DFT results

MACE-MPA-0 (machine-learned potential) predicts that TiNiO3 (R3c) (remark: not the ground state) has a bulk modulus B_0 of 172 GPa.
PBEsol gives Ga5P2AsSb2 (Imm2) a polycrystalline transverse sound velocity of 2.792 km s⁻¹ and a Debye temperature from elastic constants of 320.8 K.
LDA+U+SOC gives BaNdMn2O6 (P4/mmm) (remark: doubtful: the run may have ended in a false, metastable or unconverged electronic or spin state) a largest magnitude of the atomic orbital moment μ_L of 2.821 Bohr magnetons.
r2SCAN predicts that Na2MgCl2Br2 (Cmmm) has a bulk modulus B_0 of 20 GPa.
LDA gives CrFe2Ni9 (P4/mmm) a heat of formation of -0.04 eV per atom.
r2SCAN gives La3Ni4Ga2 (C2/m) (-0.8% biaxial strain in the (100) plane) a maximum first-shell bond length around nickel of 3.178 Å and a lattice strain perpendicular to the (100) planes of 1.295 %.
PBEsol gives GaBi (I4/m) (at 1 GPa) (remark: doubtful) a density of states N(E) averaged over approximately E_F ± 0.2 eV of 0.470 states/eV per atom.
PET-MAD-S 1.6+D3(BJ) (machine-learned potential) gives SnHg2ZnTe4 (P-4m2) (remark: without LO-TO splitting) a highest optical phonon frequency at Γ of 174 1/cm.
PET-MAD-S 1.6 (machine-learned potential) gives Rh7Sn3 (C2/m) an atomic volume of 15.4 Å^3/atom.
M06-HF predicts that La2Y3ScS9 (P3m1) has a calculated band-gap energy of 6.79 eV.
SevenNet-l3i5 (machine-learned potential) predicts that Ca4RhSn3 (Pmm2) has an atomic volume of 29.0 Å^3/atom.
r2SCAN+rVV10 predicts that Pd3InSn2 (P4mm) has an atomic volume of 18.7 Å^3/atom.
SOGGA11 predicts that MnIr2Zn (R-3m) has a net magnetization of 0.00 μ_B/atom.
r2SCAN gives V4Pd3Pt (Fmm2) (cell parameters taken from Ti4Pd3Pt) an average nearest-neighbor distance of 2.774 Å and a mean distance d_avg of the 12 nearest atoms from the V site of 2.798 Å.
B1WC predicts that ZrSnTe4 (Cmc21) (+2.25% uniaxial strain along [010], other dimensions held) has a calculated band-gap energy of 0.92 eV.
mBJ predicts that NaLa2TlTe4 (P2/m) has a hole conductivity effective mass (directional harmonic mean) of 0.379 m_0.
PBEsol predicts that Ti3NbZn8 (P3m1) has a calculated band-gap energy of 0.00 eV.
r2SCAN gives MnCoZrSi2 (I-4m2) (remark: doubtful) a G_Hill of 85.52 GPa, a Hill-averaged Young's modulus of 216.9 GPa, a C11 of 240.7 GPa, a C12 of 107.8 GPa, a C13 of 109.8 GPa and a C33 of 269.1 GPa.
r2SCAN predicts that Ba2HfS4 (Pbam) has a hole conductivity effective mass (directional harmonic mean) of 0.645 m_0, a G_Hill of 26.75 GPa, a Hill-averaged Young's modulus of 68.32 GPa, a ν (Hill average) of 0.277 and a polycrystalline longitudinal sound velocity of 4.167 km s⁻¹.
r2SCAN predicts that Na2O (Fd-3m) (+2% biaxial strain in the (111) plane) has an atomic volume of 41.6 Å^3/atom. Experimentally, unstrained Na2O (Fm-3m) has a volume of 14.25 Å³/atom (diffraction).
HSE06 predicts that HgWO4 (C2/c) has a heat of formation of -1.51 eV per atom. When it is measured, the formation enthalpy is -937 kJ/mol (298 K).
PBEsol gives La2FeIr4Si3 (P-4m2) (remark: not the ground state) a lowest q = 0 optical phonon frequency ν_opt (minus sign if imaginary) of 72.17 1/cm.
rVV10 predicts that C3H3IO2 (Cmce) (at 1.5 gigapascals) has a hole conductivity effective mass (directional harmonic mean) of 2.287 m_0.
HSE06+D3(BJ) gives HfZrTiTe6 (Cm) a density of states N(E) averaged over approximately E_F ± 0.2 eV of 0.176 states/eV per atom.